DFT results

YAlO3 (yttrium monoaluminate) in R32, #155 (-1.2% uniaxial strain along [1-100]) was studied in DFT-r2SCAN, where its min. optical phonon freq. at Γ (imag. as negative) equals 125.4 cm-1.
Within rev-vdW-DF2, MoHfSeTe3 in P3m1, #156 (on the lattice of TiMoSeTe3) is found to have an average nearest-neighbour interatomic distance of 2.725 Å and a mean bond length between the Hf site and its 6 nearest neighbours of 2.758 Å.
Within MACE-MPA-0 (machine-learned potential), InAlPAs in Pmm2 is found to have an isotropic shear modulus μ (Hill approximation) of 31.19 GPa and a Hill Young's modulus EH of 81.95 GPa.
Within PET-OMat-S (machine-learned potential), alpha-thorium disilicide is found to have a formation energy of -0.62 eV per atom. Experimentally, it has a formation enthalpy of -42 kcal/mol (Cc (tetragonal, α), 298 K).
Within DFT-PBE, ordered W0.75Mo0.25O3 in Pmm2, #25 (+3% uniaxial strain along [010], other dimensions held) (remark: doubtful: it includes the strain energy of another functional's geometry) is found to have a ΔE vs. the undeformed cell of -2.035 meV/atom.
MoZrN2 in P-3m1, #164 was studied in r2SCAN+rVV10, where its average DOS within approximately ±0.2 eV of the Fermi level equals 0.302 states/eV per atom and its average band velocity magnitude at EF equals 3.679 10⁵ m/s.
Within DFT-PBE, AlGaNP in Pmm2, #25 (+2% biaxial strain in the (001) plane) is found to have a calculated band gap of 0.00 eV.
Within PBE+U, Sr2HfGeO6 in Fm-3m (remark: doubtful) is found to have an electron effective mass m* of 0.45 mₑ.
Within DFT-PBEsol, RuO2 in P42/mnm is found to have a volume per atom of 10.3 A^3/atom. In experiments on RuO2 (P42/mnm), the volume is 10.46 Å³/atom (diffraction).
Within PET-OMat-S+D3(BJ) (machine-learned potential), AlGa2In2P5 in F222, #22 is found to have a volume per atom of 22.2 A^3/atom.
Zn3LaB in Pm-3m, #221 (at 4 GPa) was studied in DFT-r2SCAN, where its volume per atom equals 16.6 A^3/atom.
Within r2SCAN+rVV10, AlPN2 in P3m1, #156 is found to have a calculated band gap of 0.00 eV.
Within DFT (LDA), GaSc5N6 in P-6m2, #187 is found to have a volume per atom of 12.4 A^3/atom.
Within DFT-PBEsol, VMoN2 in Pmm2 is found to have a D_calc of 7.929 g cm⁻³, an average nearest-neighbour interatomic distance of 2.093 Å, a lattice parameter a of 2.720 Å, a length of lattice vector b of 2.794 Å, a unit cell dimension c of 4.820 Å and a mean bond length between the V site and its 6 nearest neighbours of 2.085 Å.
Within SevenNet-0 (machine-learned potential), aragonite-type lanthanum orthoborate (at 3 GPa) is found to have a volume per atom of 12.3 A^3/atom. As measured, LaBO3 (Pnma) at ambient pressure has a volume of 12.39 Å³/atom (296 K, diffraction).
wurtzite zinc monosulfide (-0.75% biaxial strain in the (10-10) plane) was studied in HSE06@PBE, where its calculated minimum direct band gap equals 3.499 eV. In the lab, unstrained ZnS (2H, P63mc) shows a band gap of 3.91 eV (2 K, gap at Gamma).
InGa4P2Bi3 in R3m, #160 was studied in DFT-PBEsol, where its average DOS within approximately ±0.2 eV of the Fermi level equals 0.118 states/eV per atom.
Within GLLB-SC, cubic rubidium tribromoplumbate in Pm-3m, #221 is found to have a calculated minimum direct band gap of 2.925 eV.
Within DFT-PBE, CoMgO2 in Pmn21, #31 (remark: not the ground state) is found to have a largest local magnetic moment (spin contribution) of 2.357 Bohr magnetons.
AlGd3O6 in Cmc21, #36 was studied in PBE+U, where its formation energy equals -3.77 eV per atom.
Within GFN1-xTB (tight binding), Al3P2As in Imm2, #44 is found to have a volume per atom of 21.4 A^3/atom.
Within DFT (LDA), VS2 (vanadium(IV) sulfide) in Pa-3, #205 (remark: doubtful: it includes the strain energy of another functional's geometry) is found to have a ΔE (vs. P42/mnm phase) of 191.9 meV/atom.
A nanosheet of ZnO (zinc monoxide) (+3% biaxial strain in its plane) was studied in DFT-r2SCAN, where its ΔE vs. the undeformed cell equals 40.05 meV/atom and its average in-plane stress σ2D (+ tensile, − compressive) equals 4.920 N/m.
PdNi3Si4 in Pm (+0.75% biaxial strain in the (100) plane) was studied in DFT-PBE, where its average DOS within approximately ±0.2 eV of the Fermi level equals 0.290 states/eV per atom, its ΔE vs. the undeformed cell equals 1.199 meV/atom and its average of the two in-plane principal stresses (tension taken as positive) equals 2.008 GPa.
Within DFT (LDA), V2NbHfSe8 in P2/m, #10 is found to have a mean bond length between the Se site and its 3 nearest neighbours of 2.510 Å.
Within DFT-r2SCAN, a nanosheet of BP (boron monophosphide) is found to have a min. optical phonon freq. at Γ (imag. as negative) of 311.1 cm-1.
Pd9PtFeMn in P3m1, #156 was studied in MACE-MPA-0 (machine-learned potential) (remark: without LO-TO splitting), where its top zone-centre optical mode equals 211 cm-1.
Na2SiMoO6 in R-3 was studied in DFT-PBE, where its calculated minimum direct band gap equals 1.600 eV.
Within DFT-HSE06, α-dirhodium trioxide (+3% biaxial strain in the (0001) plane, other dimensions held) is found to have a calculated minimum direct band gap of 2.501 eV. As measured, unstrained Rh2O3 (III, Pbca) has a band gap of 1.2 eV.
Within rev-vdW-DF2, 2H-tungsten(IV) sulfide in P63/mmc, #194 is found to have a calculated minimum direct band gap of 1.802 eV. Measurements on WS2 (P63/mmc) find a smallest direct gap of 1.97 eV (roughly, as the A exciton's energy, at an unstated temperature, by spectroscopic ellipsometry, on exfoliated multilayer flakes).
Within DFT-PBE, HgCdSeTe in R3m, #160 is found to have a lattice parameter a of 4.553 Å, a unit cell dimension c of 22.28 Å, a D_calc of 6.471 g cm⁻³ and an average nearest-neighbour interatomic distance of 2.752 Å.
A nanosheet of ordered Bi2Se1.5Te1.5 was studied in WC (remark: doubtful), where its IP equals 5.45 eV.